DFT (r2SCAN) gives NiLaMg2Ba (space group P4/mmm, tetragonal) an E_f of -0.1 eV/atom.
GW (G₀W₀@r²SCAN) gives CoRh3Sb4S4 (space group R3) a calculated bandgap energy of 1.5 eV.
DFT-PBEsol gives Ta3NbCo8Ga4 (space group Pm-3m) (spins alternating (001) planes) (remark: doubtful: the cells may differ in a second way, such as a distortion that only some of them made, so their differences needn't come from the stated change) a density of states within about 0.4 eV of the Fermi energy of 0.713 states/eV per atom and an energy difference ΔE relative to the calculation started from ferromagnetic (FM) order of 11.62 meV per Co atom.
r²SCAN+rVV10 gives NbTlOBr4 (space group C2, monoclinic) (+0.8% biaxial strain in the (010) plane) a lattice parameter a of 13.17 angstrom, a unit-cell parameter b of 3.958 angstrom, a unit-cell edge length c of 7.726 angstrom, a mass density of 5.474 g/cm³, an average nearest-neighbor distance of 2.444 angstrom and a shortest bond length from Br to its first coordination sphere of 2.553 angstrom. As measured, NbTlOBr4 (C2) has a = 13.049, b = 4.027, c = 7.706 Å (crystal structure determination, on the paper's own axes).